* orthorhombic BrLuS in Pmmn, No. 59: r²SCAN+D4 average volume per atom 28.2 Å³ per atom
* orthorhombic Ba₂BiSb₂ in Immm, No. 71: r²SCAN+rVV10 average volume per atom 36.6 Å³ per atom [experimental value: volume 36.55 Å³/atom (293 K, diffraction)]
* tetragonal BiMg in P4/nmm, No. 129: r²SCAN average volume per atom 27.0 Å³ per atom
* rhombohedral KCaI₃ (potassium calcium triiodide) in R3c, No. 161: r²SCAN+rVV10 average volume per atom 42.8 Å³ per atom
* CsCl-type InPd: r²SCAN average volume per atom 17.4 Å³ per atom
* cubic Cl₁₂SrTa₂ in Pa3̄, No. 205: r²SCAN+rVV10 average volume per atom 27.3 Å³ per atom
* alpha-NaAlO2 in R-3m: r²SCAN+rVV10 average volume per atom 9.3 Å³ per atom
* rhombohedral BaBi₂Se₂Tl₂ in R3̄m, No. 166: r²SCAN+rVV10 average volume per atom 34.3 Å³ per atom
* B3 calcium monotelluride, spin-paired calculation: r²SCAN+rVV10 average volume per atom 43.8 Å³ per atom [experimental value: CaTe (Fm-3m): volume 31.93 Å³/atom (diffraction)]
* monoclinic BrO₅ScZr₂ in P2₁/m, No. 11: r²SCAN+D4 average volume per atom 14.2 Å³ per atom
* rhombohedral Ga₂Se₆Zn₃ in R3, No. 146: r²SCAN average volume per atom 23.9 Å³ per atom
* Sc2Tc in I4/mmm: r²SCAN average volume per atom 20.1 Å³ per atom
* hexagonal MoS₂Sn₂ in P6̄m2, No. 187: r²SCAN+rVV10 average volume per atom 21.7 Å³ per atom
* orthorhombic Br₂CsInS in Cmce, No. 64: r²SCAN+rVV10 average volume per atom 34.5 Å³ per atom
* trigonal Cu₂Te₁₂Zr₅ in P3̄m1, No. 164: GGA-PBEsol average volume per atom 28.1 Å³ per atom
* tetragonal Cd₂K₂PSn in P4/nmm, No. 129: r²SCAN average volume per atom 28.8 Å³ per atom
* YbNiAl4 in Cmcm: r²SCAN average volume per atom 16.8 Å³ per atom
* tetragonal MgNaO₄RbTi in I4̄, No. 82: GGA-PBEsol average volume per atom 15.2 Å³ per atom
* tetragonal AgInPd₄Si in P4/mmm, No. 123: GGA-PBEsol average volume per atom 15.7 Å³ per atom
* RhIr2PtAl4 in P4/mmm: r²SCAN average volume per atom 13.6 Å³ per atom
* cubic NbRb₃S₄ in I4̄3m, No. 217: r²SCAN+D3 average volume per atom 31.8 Å³ per atom
* hexagonal B₄LiMn in P6/mmm, No. 191: r²SCAN average volume per atom 8.4 Å³ per atom
* rhombohedral CTc₃ in R3̄m, No. 166: r²SCAN average volume per atom 12.1 Å³ per atom
* Rh2GaAl in P4/mmm: r²SCAN average volume per atom 13.3 Å³ per atom
* tetragonal CaWO₄ (calcium wolframate) in I4₁/amd, No. 141: r²SCAN+rVV10 average volume per atom 14.8 Å³ per atom [experimental value: CaWO4 (I41/a): volume 13.03 Å³/atom (diffraction)]
* cubic Cd₃Th in Pm3̄m, No. 221: r²SCAN average volume per atom 25.7 Å³ per atom
* monoclinic As₂BCs₂Na in C2/m, No. 12: r²SCAN+rVV10 average volume per atom 33.4 Å³ per atom
* orthorhombic AcCuPbS₃ in Cmcm, No. 63: r²SCAN average volume per atom 24.9 Å³ per atom
* LaAg2GaS4 in I222: HSE average volume per atom 21.9 Å³ per atom
* tetragonal CoSiSr in P4/nmm, No. 129: r²SCAN+rVV10 average volume per atom 22.5 Å³ per atom
* rhombohedral Mg₅Sb₂Sn in R3̄m, No. 166: r²SCAN+rVV10 average volume per atom 25.8 Å³ per atom
* monoclinic CuHf₂Te₆ in Pm, No. 6: r²SCAN+rVV10 average volume per atom 26.8 Å³ per atom